DFT results

PBEsol+SOC gives orthorhombic NbW3 in #65 (+3% isotropic strain within the (001) plane) a density of states within about 0.2 eV of the Fermi level of 0.410 states/eV per atom. HSE06@PBE gives orthorhombic HZO in #65 (+1% strain applied along the [001] axis) a theoretical band gap of 5.6 eV. PET-MAD-S 1.6 (machine-learned potential) gives monoclinic Ge4WPbO8 in #10 a shear modulus (Hill average) of 23.06 GPa and a Young's modulus (Hill average) of 60.20 GPa. DFT-r2SCAN predicts that ThWB4 in Cmmm has a bulk modulus of 236 GPa. DFT-PBEsol gives Pb2ZrSnO6 in Amm2 (+2% biaxial strain in the (001) plane, other dimensions held) a mean in-plane stress, positive in tension of 5.907 GPa. GFN1-xTB (tight binding) gives tetragonal Al4P3As in #121 (+0.5% isotropic strain within the (001) plane) a volume of 22 Å³ per atom. DFT (LDA) gives zinc-blende gallium arsenide a volume of 22 Å³ per atom. Experiment gives GaAs (F-43m) a volume of 22.59 Å³/atom (diffraction). DFT-PBE gives rhombohedral NbCoAl10 in #148 a volume of 16 Å³ per atom. DFT-r2SCAN gives tetragonal hafnia (at a pressure of 9 GPa) a theoretical band gap of 5.3 eV. When HfO2 (amorphous) at ambient pressure is measured, the band gap is 5.7 eV (electron energy loss spectroscopy). DFT-PBEsol predicts that trigonal Ti2Si3C5 in #156 (-0.5% strain applied along the [0001] axis) has a mean transverse strain of 0.124 %. revPBE predicts that trigonal La2YLuO6 in #156 ([11-20] axis strained by +1.5%, remaining dimensions unchanged) (remark: doubtful) has an electron effective mass of 1.84 electron masses. PET-OMat-S (machine-learned potential) predicts that AlB3P4 in P-6m2 (remark: doubtful: it includes the strain energy of another functional's geometry) has a formation energy of 0.4 eV per atom.